Rb2Zn2AsP (space group P-6m2), superlattice, 1/1 stacking | r2SCAN | calculated E_gap 0.8 eV
YZrCoNiAl (space group Pmm2), superlattice, 2/2 stacking | PBEsol | N(E) within ~0.4 eV of EF 0.944 states/eV per atom
YBiO4 (space group C2/c) | HSE06 | calculated E_gap 2.5 eV
Sc3CuPt (space group P2/m), superlattice, 1/1 stacking | PBEsol | θD from elastic constants 295.3 K
NbMoS4 (space group R-3m), superlattice, 1/1 stacking | r2SCAN | N(E) within ~0.4 eV of EF 0.460 states/eV per atom
PdSn4 (space group Ccce) | vdW-DF-cx (remark: doubtful: it includes the strain energy of another functional's geometry) | E_f -0.3 eV per atom [experiment: formation enthalpy = -135 kJ/mol]
ScGaInAlN4 (space group Pm), superlattice, 1/1 stacking | WC (remark: doubtful: the cells may differ in a second way, such as a distortion that only some of them made, so their differences needn't come from the stated change) | threshold energy for strong absorption (10 per micrometer) 3.242 eV
Cr3Sn (space group P6_3/mmc) | PET-OMat-S (machine-learned potential) | elastic stiffness constant C44 60.71 GPa | highest Gamma-point phonon wavenumber of the calculated cell 278.4 cm-1 | polycrystalline Poisson's ratio ν (Hill average) 0.325 | polycrystalline longitudinal sound velocity 5.304 km s⁻¹ | transverse sound velocity vt of the polycrystalline aggregate 2.702 km s⁻¹ | θD from elastic constants 372.6 K
Au3InBiSb (space group Cmme), superlattice, 2/2 stacking | PBEsol+D3(BJ) | calculated E_gap 0.0 eV
BaMgPb (space group Pnma) | r2SCAN | cell volume per atom 33 A^3/atom
SrNiCuAu (space group Pc), 2 + 2 superlattice | vdW-DF (remark: doubtful: the average over energy may be far from the value at the Fermi level itself, and can even change the other way) | N(E) within ~0.4 eV of EF 0.551 states/eV per atom
BaAu2Ga2 (space group P4/nmm) | MACE-MPA-0 (machine-learned potential) | E_f -0.6 eV per atom
VMoGe4 (space group Cmmm), superlattice, 1/1 stacking | r²SCAN+SOC | E_f -0.1 eV per atom
HgCdSTe (space group R3m) | MACE-MPA-0 (machine-learned potential) | E_f -0.3 eV per atom
YScN2 (space group P4/mmm), superlattice, 3/3 stacking | PBEsol | cell volume per atom 13 A^3/atom
Ti2CdAu (space group P2_1/m), superlattice, 2/2 stacking | MACE-MPA-0 (machine-learned potential) | E_f -0.2 eV per atom